DFT results

Ca17CuMo5ReO36 (P1), nonmagnetic calculation / DFT-r2SCAN / volume 14 Å³/atom
Pt2CuSi (Pnma) / DFT-r2SCAN / volume 14 Å³/atom
CsAlGeO4 (Pma2) / DFT-r2SCAN / volume 17 Å³/atom
MnSc3AlHf2Nb5O24 (P-1) / DFT-r2SCAN / volume 11 Å³/atom
Fe2Rh3Pd (P4/mmm) / DFT-r2SCAN / volume 14 Å³/atom
LaSb3S6 (P21/c) / HSEsol / volume 24 Å³/atom
TbCuAuAs2 (P3m1) / DFT-r2SCAN / volume 20 Å³/atom
AuSb3I12Br8Cl24 (P-1) / rev-vdW-DF2 / volume 33 Å³/atom
VSbO5 (C2/c) / DFT-r2SCAN / volume 14 Å³/atom
MgTi2N (P-3m1) / DFT-r2SCAN / volume 15 Å³/atom
Cu2HfTe4 (R-3m) / r2SCAN+rVV10 / volume 27 Å³/atom
LiThO2 (R-3m) / DFT-r2SCAN / volume 14 Å³/atom
Ba5Zr4O12 (I4/mmm) / DFT-r2SCAN / volume 16 Å³/atom
Be2TeSe (Pna21) / HSE06+D3 / volume 19 Å³/atom
Cd2TeO5 (C2/c) / DFT-r2SCAN / volume 13 Å³/atom
NaSn6Ge24TcTe32 (Cm) / r2SCAN+rVV10 / volume 28 Å³/atom
SrCaNi4 (F-43m) / DFT-r2SCAN / volume 16 Å³/atom
magnesium silicon nitride (R-3m) / DFT-r2SCAN / volume 8 Å³/atom
hafnium zirconate (P21/c) / DFT-r2SCAN / volume 13 Å³/atom
AgAlI4 (Pnma) / r2SCAN+rVV10 / volume 38 Å³/atom
BaPt3O4 (Pm-3n) / DFT-r2SCAN / volume 13 Å³/atom
TaPt2 (P-3m1) / DFT-r2SCAN / volume 16 Å³/atom [expt.: TaPt2 (Cmcm): volume = 15.90 Å³/atom (diffraction)]
gallium monoarsenide (P31m) / r2SCAN+rVV10 / volume 23 Å³/atom [expt.: GaAs (F-43m): volume = 22.59 Å³/atom (diffraction)]
magnesium scandium selenide (P6122) / DFT-r2SCAN / volume 23 Å³/atom
LaPt4Hg (Cmmm) / DFT-r2SCAN / volume 20 Å³/atom
tungsten dioxydifluoride (P-1) / r2SCAN+rVV10 / volume 14 Å³/atom
Cs2Li4O3 (I4/mmm) / optB86b-vdW / volume 14 Å³/atom
CsTi4Ta6In4 (P4/mmm) / DFT-PBEsol / volume 23 Å³/atom
Ac2C2N (C2/m) / r2SCAN+rVV10 / volume 20 Å³/atom
ZnCo2F6 (P42/mnm) / DFT-HSE06 / volume 12 Å³/atom
zuktamrurite (iron diphosphide) / DFT-r2SCAN / volume 13 Å³/atom
SrCa3Se4 (R-3m) / r2SCAN+rVV10 / volume 27 Å³/atom